First-principles data

At the revPBE+D3 level, chromium tribromide (CrBr3) (space group R-3) (remark: D3 may have made this false) shows a magnetic moment of 0.8 μ_B/atom. As measured, it has a saturation moment per atom of 0.769 μB (rhombohedral layered, single crystal, 2 K, SQUID magnetometry). According to PET-OMat, harmonic, on a structure that the potential relaxed and DFT didn't, zincblende boron phosphide has a zone-center TO phonon frequency of 799 cm-1. Measurements on it find a zone-centre TO phonon of 101.7 meV (zincblende, 300 K).